First-principles data

compound; space group; case; expt.; theory; result
zircon-type terbium chromate(V); -; -; volume 13.44 Å³/atom (diffraction); r²SCAN+U; cell volume per atom 13.3 Å3/atom
C36 Laves phase MgNi2; -; -; formation enthalpy -13.5 kcal/mol, or -0.195 eV/atom (298 K); DFT-r2SCAN; formation energy -0.17 eV atom⁻¹
ZrVAs; Pnma; -; -; DFT-r2SCAN; "largest local moment 1.12 μ_B; net magnetization 0.00 T; magnitude of the spin polarization at the Fermi level 0.00 %; E(lowest non-FM order) − E(FM) -18 meV per magnetic atom"
Fe5Pd; Cmmm; (031) face; -; DFT-r2SCAN; work function 3.94 eV
Lu2AsTe; R-3m; wavelength: 633, thickness: 10; -; r²SCAN, from the optical spectrum; ħω_p (Drude) 4.19 eV
CaHgO2; R-3m; -; -; DFT-r2SCAN; "density ρ 6.56 g/cm³; decomposition energy ΔEd (compound minus competing phases) -110 meV per atom; E_coh 3.98 eV atom⁻¹"
MgCoPt6O12; Pmmm; -; -; PBEsol+DMFT at 600 K with no U on the anions, paramagnetic, at long wavelengths; zero-frequency electronic refractive index n(0) within DMFT 3.616
Co7Ge; Pmm2; -; -; DFT-PBEsol; "average phonon-limited current spin polarization 91 %; maximum spin polarization of the phonon-limited current over all directions 93 %; abs(mean current spin polarization), e–ph scattering only 91 %; ρph(300 K) along the most conductive axis 10.68 μΩ cm"
Al2SiTe; C2/m; -; -; DFT-HSE06; "calculated smallest direct gap 1.34 eV; calculated SOC-corrected band gap 0.64 eV"
Cu2MgSiSe2S2; C2; -; -; an optimally tuned hybrid with spin-orbit coupling; calculated Eg 2.76 eV
NaSr3IrO6; R-3c; (11-20) face; -; DFT-r2SCAN; surface energy γ 0.96 J/m²
Lu6UO12; R-3; temperature: 300; -; DFT-HSE06; lattice thermal cond. κ_latt ∥ c (T = 300 K, HSE06, Boltzmann eq.) 6.46 W/m-K